First-principles data

B₃CCr (No. 31); DFT-r2SCAN; net spin moment: 0.0 μB per atom
B₂CoY (No. 62); DFT-r2SCAN; V/N: 11 Å3/atom
Ca2VReO6 (P21/c); DFT-r2SCAN; ρ: 6.11 g/cc; energy relative to the most stable decomposition products: 28 meV/atom; cohesive energy of the solid: 6.02 eV atom⁻¹; electronic density of states at the Fermi level N(EF): 0.09 per eV per atom
AgInS₆Sn₂ (No. 162); DFT-HSE06; net spin moment: 0.0 μB per atom
ordered MgGe₀.₅Si₀.₅As₂ (No. 82); HSEsol; computed electronic band gap: 1.8 eV
Cl₇MgNaS (No. 146); DFT-HSE06; computed electronic band gap: 4.0 eV
I2O5 (Pc); r²SCAN+D4; V/N: 16 Å3/atom
Fe₂H₆LiTa (No. 225), non-spin-polarized; DFT-r2SCAN; ρ: 7.62 g/cc; cohesive energy of the solid: 3.22 eV atom⁻¹; electronic density of states at the Fermi level N(EF): 0.45 per eV per atom
Bi₂Cd₆O₉ (No. 3); DFT-r2SCAN; V/N: 15 Å3/atom
AsCdInS (No. 160); G₀W₀@r²SCAN, before the exciton; computed fundamental gap from G0W0 without electron–hole interaction: 0.96 eV
ClFe₂O₄P (No. 70); r²SCAN+U; ρ: 3.74 g/cc
calcium ferrite-type NaO₄V₂; r²SCANh; ΔEf: -2.6 eV atom⁻¹
Rb2LiTlF6 (Fm-3m); DFT-r2SCAN; ΔEf: -2.7 eV atom⁻¹
Ga₂Mn₃Y₃Zn (No. 189); DFT-r2SCAN; ΔEf: -0.5 eV atom⁻¹
HSbZr₃ (No. 194); DFT-r2SCAN; V/N: 18 Å3/atom
F₅Ni₂ (No. 2); r²SCAN+U; V/N: 11 Å3/atom
Br₆KNb (No. 82); r²SCAN+rVV10; V/N: 33 Å3/atom
Th2SbTe (P4/mmm); DFT-r2SCAN; rigidity modulus: 50 GPa; modulus of elasticity in tension: 125 GPa
Mg3PoSe2 (Cmc21); r²SCAN+rVV10; ρ: 4.19 g/cc; energy relative to the most stable decomposition products: 26 meV/atom; cohesive energy of the solid: 3.42 eV atom⁻¹
CuO₆Sr₂U (No. 123); r²SCAN+U; ρ: 6.45 g/cc; energy relative to the most stable decomposition products: 151 meV/atom
KCuO2 (Cmcm); r²SCAN+rVV10; ΔEf: -1.2 eV atom⁻¹
BaO₆Ta₂ (No. 190); DFT-PBE; ΔEf: -2.9 eV atom⁻¹
IrLaSi (No. 129); r²SCAN+rVV10; V/N: 22 Å3/atom [experiment: IrLaSi (P213): volume 21.47 Å³/atom (diffraction)]
Li6Pt3Sn (R3m); DFT-r2SCAN; computed electronic band gap: 0.0 eV
B₄ReW (No. 51); DFT-r2SCAN; rigidity modulus: 276.1 GPa; modulus of elasticity in tension: 651 GPa
Ca₂O₄Ti (No. 227); DFT-HSE06; net spin moment: 0.0 μB per atom
Rb2O (P-62m); DFT-r2SCAN; net spin moment: 0.0 μB per atom
BOs₃SiW (No. 189); the learned potential PET-MAD, at its own relaxed structure and not DFT's; equilibrium volume predicted by a machine-learned interatomic potential: 12.54 Å3/atom; MLIP formation energy (MLIP-relaxed structures): -0.175 eV atom⁻¹; ML-potential decomposition energy (negative if stable, all structures relaxed with the same potential): 78 meV/atom
NaBaBi (Pnma); DFT-PBE; V/N: 38 Å3/atom [experiment: NaBaBi (P-62m): volume 36.16 Å³/atom (diffraction)]
CuNaNi₂O₆ (No. 12); DFT-r2SCAN; ρ: 3.94 g/cc; energy relative to the most stable decomposition products: 45 meV/atom; cohesive energy of the solid: 4.13 eV atom⁻¹
CoSc2CrO6 (R3); DFT-PBE; net spin moment: 0.3 μB per atom
MnSSb (No. 14), non-spin-polarized; DFT-PBE; V/N: 17 Å3/atom